LiCuVO4 [Imma] by r2SCAN+U (remark: in its own antiferromagnetic order) → net moment 0.00 μB per atom [measured: saturation moment per atom 0.1643 μB (single crystal, in a saturating field, along c, 1.3 K, pulsed-field magnetisation)]
CaCu5-type LaNi5 [P6/mmm] by PBEsol → net moment 0.21 μB per atom
A15 vanadium-gallium by HSEsol (remark: in its own antiferromagnetic order) → net moment 0.00 μB per atom
Nb3Ir [Pm-3n] by LDA → net moment 0.00 μB per atom
hcp dysprosium by vdW-DF2 (remark: 4f moments left out) → net moment 0.00 μB per atom [measured: saturation moment per atom 10 μB (hcp, 0 K)]
Fe2As (diiron arsenide) [No. 129] by LDA (remark: in its own antiferromagnetic order) → net moment 0.00 μB per atom
alpha-manganese sulfide [No. 225] by OFR2 (remark: in its own antiferromagnetic order) → net moment 0.00 μB per atom
NiO (nickel oxide) [No. 225] by optB88-vdW (remark: in its own antiferromagnetic order) → net moment 0.00 μB per atom
Y5Pb3 [No. 193] by BEEF-vdW → net moment 0.00 μB per atom
IrSi3 (iridium trisilicide) [No. 186] by r²SCAN → net moment 0.00 μB per atom
rutile-type chromium dioxide by PBE0 → net moment 0.67 μB per atom [measured: saturation moment per atom 0.67 μB (rutile, magnetization)]
pyrite iron disulfide [No. 205] by HSE06 → net moment 0.00 μB per atom